With LDA, we obtain for MnVO4 (Cmcm) (-1.5% uniaxial strain along [100]) an electronic density of states near the Fermi level (within about 0.4 eV) of 0.425 states/eV per atom, a spin polarization near the Fermi level of -74.84 %, a maximum spin magnetic moment on a single atom of 1.927 μB, a strain energy of 1.394 meV/atom and an applied uniaxial stress (σ > 0 for tension) of -2.676 GPa.
Calculations on zinc silicon nitride (R3m, no. 160) with PET-OMAD-S (machine-learned potential) yield an incompressibility of 181 GPa.
With PBE, we obtain for iron palladium (P6₃/mmc, no. 194) an electronic density of states near the Fermi level (within about 0.2 eV) of 0.775 states/eV per atom, a mean carrier speed at the Fermi energy of 3.784 10⁵ m/s, a spin polarization near the Fermi level of -63.82 % and a maximum spin magnetic moment on a single atom of 2.971 μB. When FePd (CuAuI type, P4/mmm) is measured, the ordered moment is 2.85 μB (for Fe).
Calculations on RbLaSn₂O₆ (I-42m, no. 121) with MACE-MPA-0 (machine-learned potential) yield a ΔHf of -2.19 eV per atom.
Calculations on Hf₄TiN₅ (R-3m, no. 166) with SevenNet-l3i5 (machine-learned potential) yield a ΔHf of -1.77 eV per atom.
Calculations on high tridymite (silica) ([1-100]–[11-20] shear strain: +3%) with revPBE+D3(BJ) yield an average electron effective mass of 3.62 mₑ. When SiO2 (amorphous) is measured, the electron mass is 0.5 m_e (film, tunnelling effective mass, thermally grown thin oxide, Fowler-Nordheim tunnelling).
With PBEsol, we obtain for SrSc₂NbO₆ (R32, no. 155) (at 4.5 gigapascals) a cell parameter a of 5.587 angstrom, a unit cell dimension c of 13.41 angstrom, a density of 5.035 g cm⁻³, a mean NN distance of 1.994 angstrom, a shortest Sc–X distance (X in the first shell) of 1.977 angstrom and a distance from scandium to the furthest atom in its first coordination sphere of 2.182 angstrom.
With HSE06, we obtain for HfWTi2O8 (Cmm2) a maximum spin magnetic moment on a single atom of 0.497 μB.
With PBE+D3(BJ), we obtain for cubic calcium fluoride (-1.5% axial strain in the [110] direction) an atomic volume of 13.6 A^3/atom. Measurements on unstrained CaF2 (Fm-3m) find a volume of 13.59 Å³/atom (298 K, diffraction).
With PBE, we obtain for CrGeAs (Pbca, no. 61) an atomic volume of 17.6 A^3/atom.
With PBEsol, we obtain for KLaCd2O4 (P4/mmm) an atomic volume of 16.0 A^3/atom.
With PBE, we obtain for BaPbTiSnO₆ (P4₂/mmc, no. 131) (remark: doubtful) an average electron effective mass of 0.63 mₑ.
With BLYP, we obtain for WCoCu (P3₁12, no. 151) (constrained to the WCoAl lattice) an electronic density of states near the Fermi level (within about 0.2 eV) of 1.082 states/eV per atom.
Calculations on NiFeCr₄S₈ (F-43m, no. 216) with PBE (remark: not the ground state; doubtful) yield a magnetic moment of 0.88 μ_B/atom.
With PBE, we obtain for Mg₄ZrN₄ (P-43m, no. 215) a cell parameter a of 4.941 angstrom, a density of 3.365 g cm⁻³, a mean NN distance of 2.119 angstrom, a shortest N–X distance (X in the first shell) of 2.103 angstrom and a distance from nitrogen to the furthest atom in its first coordination sphere of 2.177 angstrom.
With PBEsol, we obtain for CaMnIrP₂ (I-4m2, no. 119) an electronic density of states near the Fermi level (within about 0.2 eV) of 0.457 states/eV per atom.
Calculations on Fe₄Co₃ (R3, no. 146) (at 10 gigapascals) with r²SCAN yield a magnetic moment of 2.20 μ_B/atom.
With LAK, we obtain for L11 NiCu an atomic volume of 11.6 A^3/atom.
With MACE-MPA-0 (machine-learned potential), we obtain for InGaY2N4 (Pm) a VRH shear modulus G of 37.92 GPa, a Young's modulus E in the Hill approximation of 101.0 GPa, a Poisson's ratio (Voigt–Reuss–Hill average) of 0.332, an aggregate compressional wave velocity VP of 5.308 km s⁻¹, a polycrystalline transverse sound velocity of 2.663 km s⁻¹ and a Debye temperature derived from elastic moduli of 351.1 K.
With Stillinger-Weber (force field), we obtain for Zn2Hg6SeSTe6 (R3m) (remark: without LO-TO splitting) a top zone-centre optical mode of 378 1/cm.
With PET-OMat-S (machine-learned potential), we obtain for CdZnSeTe (R3m, no. 160) (under biaxial strain of -1.2% in the (10-10) plane) an atomic volume of 29.3 A^3/atom.
With MACE-MPA-0 (machine-learned potential), we obtain for Ba2LaCu3O6 (P4/mmm) an atomic volume of 15.9 A^3/atom.
With PBE+D3(BJ), we obtain for alpha-magnesium chloride (remark: without LO-TO splitting) a top zone-centre optical mode of 348 1/cm.
With MACE-MPA-0 (machine-learned potential), we obtain for purple plague (AuAl₂) a VRH shear modulus G of 48.05 GPa, a Young's modulus E in the Hill approximation of 125.4 GPa, an elastic stiffness constant C11 of 155.4 GPa, an elastic stiffness constant C12 of 82.94 GPa and an elastic stiffness constant C44 of 58.01 GPa.
Calculations on MgZn₃O₄ (I-42m, no. 121) (under biaxial strain of +1.5% in the (001) plane) with PET-OMAD-S (machine-learned potential) yield a strain energy of 1.662 meV/atom and an average in-plane stress (tensile positive) of 1.450 GPa.
With PBEsol, we obtain for PtPd₃Si₄ (R3, no. 146) a ΔHf of -0.46 eV per atom.
With PBE, we obtain for HfSi₄C₅ (P3m1, no. 156) (remark: doubtful: it includes the strain energy of another functional's geometry) a ΔHf of -0.13 eV per atom.
Calculations on InAlGa₂N₃P (Pm, no. 6) with r2SCAN+rVV10 (remark: doubtful: it includes the strain energy of another functional's geometry) yield a ΔHf of -0.48 eV per atom.
Calculations on Hg₄S₂SeTe (P3m1, no. 156) (P3m1 ordering, 10% unlike pairs) with PBE yield a density of 7.338 g cm⁻³, a mean NN distance of 2.657 angstrom, a cell parameter a of 4.404 angstrom and a unit cell dimension c of 28.92 angstrom.
With PBEsol, we obtain for Ni₇Al₂Ge₂ (P-6m2, no. 187) (under biaxial strain of -1.5% in the (0001) plane) an atomic volume of 11.7 A^3/atom.
Calculations on Al₂NP (P3m1, no. 156) (+1% (0001) biaxial strain, out-of-plane dimension fixed) with LDA yield a strain energy of 2.376 meV/atom and an average in-plane stress (tensile positive) of 2.585 GPa.
Calculations on hcp Li (P63/mmc) (+1% uniaxial strain along [11-20]) with r2SCAN+rVV10 yield an atomic volume of 21.0 A^3/atom. Experimentally, unstrained Li (P63/mmc) has a volume of 21.34 Å³/atom (78 K, diffraction).